First-principles data

[rev-vdW-DF2] CdI2-type CoBr2: shear modulus (Hill average) = 10.71 GPa, Young's modulus (Hill average) = 27.89 GPa, elastic constant C11 = 54.78 GPa, elastic constant C12 = 25.17 GPa, elastic constant C13 = 9.92 GPa, elastic constant C33 = 28.74 GPa
[SevenNet-l3i5 (machine-learned potential)] rhombohedral Hf3Mo3Sn2 in R32, #155, (11-20) biaxial strain, ε = -1.2%: volume = 18.7 Å³ per atom
[DFT (PBEsol)] tetragonal YErV2O8 in I-4, #82, (001) biaxial strain, ε = +1.5%: largest spin moment on one atom = 2.865 μB, energy relative to the unstrained cell = 4.025 meV/atom, mean in-plane stress, positive in tension = 3.909 GPa
[DFT (PBE)] monoclinic Si2CGe in Cm, #8, [100] axis strained uniaxially by +1%: longest distance from Si to its first shell of neighbours = 2.466 Å, mean transverse strain = -0.231 %
[SevenNet-l3i5 (machine-learned potential)] orthorhombic Na2GeO3 in Cmc21, #36, (001) biaxial strain, ε = +1.5%: energy relative to the unstrained cell = 2.193 meV/atom, mean in-plane stress, positive in tension = 1.580 GPa
[HSE06 hybrid DFT] SnGe4SiN8 in C2/m: calculated band gap = 2.51 eV
[r2SCAN meta-GGA] triclinic LiGaMo2O8 in P-1, #2, -3.6% biaxial (010) strain at constant perpendicular cell length: mean electron effective mass = 5.54 electron masses
[PW91] orthorhombic Ta2O5 in Cmmm, #65, [100] axis strained uniaxially by -1.5%: calculated smallest direct gap = 2.774 eV [measured: unstrained Ta2O5 (Amm2): band gap 4.0 eV (powder, diffuse reflectance)]
[vdW-DF-cx] monoclinic Ag2PbO2 in C2/c, #15, +3% biaxial (001) strain at constant perpendicular cell length (remark: doubtful: the k-points may have missed a band edge, or a crossing of bands): calculated smallest direct gap = 1.460 eV
[DFT (PBEsol)] beta-Si3N4 in P63/m: energy relative to the P31c structure = -0.58 meV/atom
[revTPSS] monoclinic IrPtSi2 in P21/m, #11: density of states within about 0.2 eV of the Fermi level = 0.133 states/eV per atom
[DFT (PBE)] monoclinic AlNbO4 in C2/m, -4.5% biaxial strain in the (001) plane (remark: without LO-TO splitting): highest zone-center phonon frequency = 933 cm⁻¹
[CHGNet 0.3.0 (machine-learned potential)] monoclinic ordered Hf0.25Zr0.75O2 in C2/m, #12, [010] axis strained uniaxially by -4.5%: volume = 13.0 Å³ per atom
[RPBE] tetragonal ordered Sn0.75Ge0.25O2 in I-42m, #121, in the Zr3GeO8 lattice: calculated band gap = 0.77 eV
[DFT (PBE)] hexagonal VSe in P63/mmc, #194 (remark: not the ground state; doubtful): formation energy = -0.50 eV per atom
[DFT-LDA] antiperovskite Li3OF: formation energy = -2.33 eV per atom
[DFT (PBEsol)] Ba2CaMoO6 in Fm-3m, at 3 GPa: lattice constant a = 8.272 Å, density = 5.946 g/cm³, mean distance to the nearest neighbour = 2.144 Å, mean distance from the Mo site to its 6 nearest neighbours = 1.908 Å [measured: Ba2CaMoO6 (Fm-3m) at ambient pressure: a = 8.376 Å]
[SevenNet-l3i5 (machine-learned potential)] monoclinic ordered PtSi0.25Ge0.75 in Pm, #6: formation energy = -0.54 eV per atom
[DFT (PBE)] monoclinic ordered Ga1.5Al0.5AsBi in Pm, #6, (001) biaxial strain, ε = +1%: longest distance from Al to its first shell of neighbours = 2.788 Å, strain normal to the (001) plane = -0.544 %
[PET-OMat-S (machine-learned potential)] orthorhombic Fe2CoNiB2 in Pma2, #28, (001) biaxial strain, ε = +1.5%: energy relative to the unstrained cell = 4.361 meV/atom, mean in-plane stress, positive in tension = 5.172 GPa
[DFT-LDA] hexagonal SiO2 in P6222, #180, (0001) biaxial strain, ε = +2.4%: mean electron effective mass = 0.70 electron masses [measured: SiO2 (amorphous): electron mass 0.5 m_e (film, tunnelling effective mass, thermally grown thin oxide, Fowler-Nordheim tunnelling)]
[PET-MAD-S 1.6 (machine-learned potential)] Ag5In4Sn in Cm, +2% biaxial strain in the (010) plane: energy relative to the unstrained cell = 3.185 meV/atom, mean in-plane stress, positive in tension = 1.169 GPa
[DFT (PBEsol)] monoclinic HfZr5N6 in C2/m, #12, uniaxial ε_[010] = +1.5%, ε⊥ = 0: mean distance to the nearest neighbour = 2.258 Å, shortest distance from Zr to its first shell of neighbours = 2.270 Å, longest distance from Zr to its first shell of neighbours = 2.321 Å
[GLLB-SC] TiO2 in P3221, -1.6% uniaxial strain along [1-100] (remark: doubtful): hole mass (harmonic mean over directions) = 2.307 m_e [measured: unstrained TiO2 (anatase, I41/amd): hole mass 0.8 m_e (298 K)]